rhombohedral Al3GaO6 in R-3, #148
functional: PBE+D3(BJ)
calculated minimum direct band gap: 4.612 eV
experiment: Al3GaO6 (alloy, R-3c): band gap 7.88 eV (film, XPS energy-loss onset)

α-quartz O2Si
functional: PBE
calculated minimum direct band gap: 6.316 eV
experiment: O2Si (P42/mnm): optical gap 8.75 eV (single crystal, 290 K, optical absorption threshold)